Simulation summary

* GeSi3O8 (P3221): Boltzmann equation in r2SCAN ratio of coherence conductivity κ$_c$ to total lattice thermal conductivity κ$_L$ at 300 K (BTE with the r2SCAN functional) 14.00 %, anisotropy factor κ$_{lat}$(max)/κ$_{lat}$(min) at T = 300 K from the BTE with the r2SCAN meta-GGA 2.25, κ$_{lat}$ along the lowest-conductivity axis (T = 300 K, BTE, r²SCAN) 3.08 W m-1 K-1, mean relative phonon linewidth at 300 K (BTE, r2SCAN) 1.70 %, average lattice thermal conductivity at 300 K (r2SCAN) 4.36 W m-1 K-1
* Sc$_2$GeTe$_4$ (C2/m): r2SCAN meta-GGA bulk modulus K 41 GPa
* Hf$_3$C$_2$N (P$\bar{3}$m1), spin-orbit: if heavy: Ziman's formula (on r2SCAN's electron-phonon coupling, with PBEsol's spin-orbit correction) relative increase in electron-phonon resistivity with temperature at 300 K in r²SCAN (spin-orbit correction included, if any) 0.480 % per K
* AgCuHgGeTe$_4$ (121) (I$\bar{4}$): r2SCAN+rVV10 specific surface energy 0.5 J/m^2
* anti-CdI2-type dititanium monoxide: r2SCAN+D4 ΔE$_f$ -2.0 eV atom⁻¹
* SrGa$_4$O$_7$ (C2/c): HSE06 hybrid DFT atomic volume 14 Å³ per atom [expt.: volume 14.11 Å³/atom (diffraction)]
* Sr$_3$CdO$_4$ (210) (Pm$\bar{3}$m): r2SCAN meta-GGA specific surface energy 0.9 J/m^2
* MgBeSi2P4 (I-4): r2SCAN+rVV10 total magnetic moment per atom 0.0 μB per atom
* Ti4Ir3 (P-1), (21-1) surface: r2SCAN meta-GGA specific surface energy 2.0 J/m^2
* Li$_3$Co$_3$Ge$_6$O$_{16}$ (P2$_1$): r2SCAN+U G 71 GPa, elastic modulus (E) 184 GPa
* rhombohedral cadmium metatitanate: r2SCANh ΔE$_f$ -2.6 eV atom⁻¹ [expt.: formation enthalpy -1186.6 kJ/mol (hexagonal, 298 K)]
* Bi$_2$CuSe$_3$Cl (C2/m), temperature: 900, bands: hse06, carriers: electrons, doping: 19: r2SCAN's bands fitted to HSE06's (with spin-orbit coupling) input bandgap (HSE06+SOC) 0.66 eV